Simulation summary

- V3W6Cr2 in C2/m, (110) surface, 12.7 Å film: DFT (PBEsol) computed band gap 0.00 eV
- FeTlK2O4 in I-4, tetragonal: hybrid DFT (HSE06) (remark: not the ground state) computed band gap 2.21 eV
- Bi2Sr2Ba2S in I4/mmm, tetragonal: hybrid DFT (HSE06) computed band gap 1.09 eV
- Cu2GeSe3 in Cc, monoclinic: DFT (r2SCAN) (remark: doubtful: the gap is so narrow that the bands may be crossed or inverted) computed band gap 0.07 eV; vs measured: band gap = 0.81 eV (300 K, optical absorption edge)
- ZnAlNO in Pca21, (100) surface, 5.5 Å film: hybrid DFT (HSE06) computed band gap 3.30 eV
- CoCl3 in C2/m, monoclinic, 2D slab, 2L: rVV10 computed band gap 1.05 eV
- AlCuSTe in Cc, monoclinic, (0 1 0)-oriented surface, 4.0 Å slab: HSE03 computed band gap 3.05 eV
- Na5H4F in C2/m, monoclinic: HISS computed band gap 5.62 eV
- TlNaS2 in C2/m, monoclinic: r2SCAN-L computed band gap 0.90 eV
- GaAu4Hf, (100)-oriented film, ~7 Å slab cut parallel to {110} of the tetragonal parent structure, with Ni occupying the outermost Au sites: hybrid DFT (HSE06) computed band gap 0.00 eV
- Sc6As5Se in C2/m, (010) surface, 5.7 Å film: DFT-LDA computed band gap 0.00 eV
- Ni2FeMn in R3m, rhombohedral, (11-20)-oriented surface, 6.1 Å slab: hybrid DFT (HSE06) computed band gap 0.00 eV
- PdFe2CoNi in P4mm: PBEsol+DMFT computed band gap 0.00 eV
- Rb2LiTiCl6 in P-3m1, (10-10) surface, 12.1 Å film: hybrid DFT (HSE06) (remark: doubtful: the cells may differ in a second way, such as a distortion that only some of them made, so their differences needn't come from the stated change) computed band gap 2.66 eV
- Nb2MoCo in Fm-3m, (110) surface, 6.6 Å film: hybrid DFT (HSE06) computed band gap 0.00 eV
- Ir6Hf2B in Fm-3m, cubic: sX-LDA computed band gap 0.00 eV
- Ni8N in Fm-3m, cubic, (1 1 1)-oriented surface, 4.1 Å slab: hybrid DFT (HSE06) computed band gap 0.00 eV
- Ga3Al3NP3As2 in Pm, monoclinic: hybrid DFT (HSE06) computed band gap 0.75 eV
- Ni2Co, (001)-oriented film, thickness ≈ 10 Å, Ru substituted for the outermost Ni: hybrid DFT (HSE06) computed band gap 0.00 eV
- Zn2Pt2Ti in C2/m, monoclinic, (0 0 1)-oriented surface, 13.3 Å slab: HSEsol computed band gap 0.00 eV
- NbW, (111) film, about 7 Å thick: PBEsol+DMFT computed band gap 0.00 eV
- GaNiFe2 in I4/mmm, tetragonal, (1 0 0)-oriented surface, 6.9 Å slab: DFT (r2SCAN) computed band gap 0.00 eV
- InZn2AgSr in Imm2, orthorhombic, (1 0 0)-oriented surface, 8.7 Å slab: r2SCAN+SOC computed band gap 0.00 eV
- CsCdAs, (100) film, about 9 Å thick (on the ordered crystal's own axes), with Bi for the outermost As: SCAN+rVV10 computed band gap 0.25 eV
- La6IrCo in P-1: hybrid DFT (HSE06) computed band gap 0.00 eV
- Mg12Zn2In3Ga in P-6: DFT-LDA computed band gap 0.00 eV
- NiRh2 in Pmmn, orthorhombic, (0 1 0)-oriented surface, 9.2 Å slab: hybrid DFT (HSE06) computed band gap 0.00 eV
- Sc3Hf4Zr4 in Immm, (110) surface, 7.7 Å film: hybrid DFT (HSE06) computed band gap 0.00 eV
- PdBaGe3 in I4mm, tetragonal: hybrid DFT (HSE06) computed band gap 0.00 eV
- Al3Fe5 in Cmmm, orthorhombic: hybrid DFT (HSE06) computed band gap 0.00 eV
- ordered Hg0.6Zn0.4Te in R3m, rhombohedral, (11-20)-oriented surface, 9.0 Å slab: HISS computed band gap 1.93 eV
- MnMg2I6 in P-31m, trigonal: r2SCAN+rVV10 computed band gap 2.64 eV